formula & space group & case & theory & remark & result & experiment \\
\hline
MnFe₂Ge₃ & Cmmm, orthorhombic & - & Meep, on r2SCAN & - & WGP ER (λ = 365 nm) 31.5 dB; wire-grid polarizer transmittance at 365 nm 65 % & - \\
Li₆MgPd₁₂ & R3̄, rhombohedral & - & r2SCAN+rVV10 & - & magnetic moment 0.0 μB/atom & - \\
Sc₃RuSi₃ & Pnma, orthorhombic & - & r²SCAN & - & shear modulus 78 GPa; elastic modulus 193 GPa & - \\
orthorhombic calcium tin oxide & - & - & a photodiode's simulation (drift-diffusion, with HSE06's gap and AMSET on r2SCAN's bands) & - & photodiode 3 dB bandwidth 9.86 GHz; bandwidth-efficiency product 9.86 GHz; saturation photocurrent per unit area 1541.3 A/cm²; quantum efficiency at a wavelength of 193 nm 100 % & - \\
MgCd₂Se₃ & Imm2, orthorhombic & - & AMSET without the carriers' screening of phonons (r2SCAN's bands fitted to HSE06's, with spin-orbit coupling) & - & Fröhlich scattering fraction for electrons in the impurity-free crystal at 900 K 96 %; AMSET peak σS² along the most favourable axis divided by σS² along the least favourable axis at equal n-type doping and 900 K 1.0; n-type PF_max at 900 K (AMSET, best axis) 4.3 μW/(cm K²); electrical conductivity at an electron concentration of 10¹⁹ cm⁻³ and 900 K (AMSET) 78 S/cm; μe (n = 10¹⁹ cm⁻³, 900 K, AMSET) 49 cm²/Vs & - \\
Ca₄Ru₆O₁₉ & I23, cubic & - & r²SCAN & - & maximum magnetic moment on an individual atom 0.82 Bohr magnetons; magnetisation μ0M 0.00 T; energetic preference for ferromagnetism over the lowest-lying alternative ordering -105 meV per magnetic atom & - \\
Bi4Ga2S9 & P-3c1 & (0001) surface & r2SCAN+rVV10 & - & E_surf 0.3 J/m^2 & - \\
cesium tungstate (Cs₂WO₄) & Pnma, orthorhombic & - & DD-r2SCANH with spin-orbit coupling & - & difference between the lowest direct and fundamental band gaps (E_dir − Eg) in DD-r2SCANH 0.02 eV & - \\
Sc₄Mg₃Zn(001) & P4/mmm, tetragonal & - & r²SCAN & - & E_surf 1.1 J/m^2 & - \\
Fe₅Al₆ & I4/mmm, tetragonal & - & r2SCAN+rVV10, with independent particles & - & imaginary refractive index k of the film at 365 nm 2.02; refractive index n of the film at 365 nm 2.87 & - \\
CaNi2F6 & P-31m & - & r2SCAN+U & without scattering by spins & lattice thermal conductivity along the a axis at 300 K from the Boltzmann transport equation with r2SCAN+U 8.83 W m⁻¹ K⁻¹; b-axis κL at 300 K from the phonon BTE with r2SCAN+U 8.83 W m⁻¹ K⁻¹; κL along c at 300 K (r2SCAN+U, phonon BTE) 5.74 W m⁻¹ K⁻¹; phonon thermal conductivity κph in the direction where it is highest, from the Boltzmann equation with r2SCAN+U at 300 K 8.83 W m⁻¹ K⁻¹; orientation-averaged κph at 300 K with all elements monoisotopic (Boltzmann transport, r2SCAN with a Hubbard U correction) 7.85 W m⁻¹ K⁻¹ & - \\
columbite-type NiV2O6 & Pbcn & - & r2SCAN+U & - & calculated Kane energy at the minimum direct band gap 0.04 eV; calculated absorption onset relative to the band gap 0.19 eV; refractive-index anisotropy at 589 nm 0.437; n(589 nm) 3.36 & - \\
CaOsSi₂ & Cmcm, orthorhombic & - & r²SCAN & - & atomic volume 18 Å^3/atom & - \\
Al₄CON₂ & I4̄2m, tetragonal & - & r²SCAN & - & m*_DOS,e 0.41 m0; hole DOS mass 2.36 m0; smallest vertical gap to the next band up among states near the conduction band edge 0.60 eV; electron effective mass in the lightest direction 0.37 m0; m*e along the heaviest axis 0.44 m0; magnitude of the exchange splitting of the conduction band edge 0.00 eV & - \\
Sr4Nb3O10 & I4/mmm & - & r2SCAN, from the Fermi surface & - & direction-averaged plasma frequency 3.56 eV & - \\
chalcopyrite silver aluminium selenide & I4̄2d, tetragonal & - & r²SCAN & - & atomic volume 25 Å^3/atom & volume = 23.83 Å³/atom (diffraction) \\
Bi4GeSe4 & P-3m1 & - & r2SCAN+D4, with independent particles & - & imaginary refractive index k of the film at 193 nm 1.37; refractive index n of the film at 193 nm 0.68 & - \\
In₃AsS₃(010) & Cm, monoclinic & - & r2SCAN+rVV10 & - & ionization potential 5.9 eV & - \\
CaNiP₂O₇ & P1̄, triclinic & - & r2SCAN+U & - & atomic volume 11 Å^3/atom & volume = 11.32 Å³/atom (diffraction) \\
TlGaO2 & Ima2 & - & r²SCAN & - & shear modulus 19 GPa; elastic modulus 54 GPa & - \\
CoAl₆(110) & Cmcm, orthorhombic & no spin & GGA-PBEsol & - & vacuum work function 4.3 eV & - \\
MnCo₅Ga₂ & I4/mmm, tetragonal & - & r²SCAN & the magnetic order is undecided & magnetic moment 1.3 μB/atom & - \\
La₆BO₆N₃ & Cmcm, orthorhombic & - & r²SCAN & - & density 6.48 g/cm^3; energy above the lowest-energy combination of other phases -19 meV atom⁻¹; atomisation energy per atom 6.74 eV/atom & density = 6.437 g/cm³ (orthorhombic, calculated from X-ray cell) \\
Rb₄P₂Se₉ & C2/c, monoclinic & - & r2SCAN+rVV10 & - & magnetic moment 0.0 μB/atom & - \\
Sm2Te3 & Pnma & - & HSE & 4f levels left out & calculated smallest direct band-gap energy Eg,dir 0.45 eV & band gap = 0.7 eV \\
Sc₂SiSe(001) & I4₁/amd, tetragonal & - & r2SCAN+rVV10 & - & E_surf 0.9 J/m^2 & - \\
AsTeSe₂ & P1, triclinic & - & rev-vdW-DF2 & - & density 5.02 g/cm^3; energy above the lowest-energy combination of other phases 99 meV atom⁻¹ & - \\
RhCuGa2 & Cmme & - & r²SCAN & - & density 9.46 g/cm^3; energy above the lowest-energy combination of other phases -17 meV atom⁻¹; atomisation energy per atom 4.23 eV/atom; total density of states (TDOS) at EF 0.11 per eV per atom & - \\
Hf₂ZrPb(010) & Cmcm, orthorhombic & - & r²SCAN & - & vacuum work function 3.6 eV & - \\
Ca₂ZrO₄ & Pbam, orthorhombic & - & r²SCAN & - & density 4.22 g/cm^3; energy above the lowest-energy combination of other phases -7 meV atom⁻¹; atomisation energy per atom 6.53 eV/atom & - \\
tephroite (manganese(II) orthosilicate) & - & - & derived from displacements and Berry phases for the dielectric response (r2SCAN+U) & - & ω_min of the polar optical modes 162 1/cm & - \\
HgNb₂Te₄ & P3m1, trigonal & - & r2SCAN+rVV10 & - & density 7.30 g/cm^3; atomisation energy per atom 3.90 eV/atom; total density of states (TDOS) at EF 0.21 per eV per atom & - \\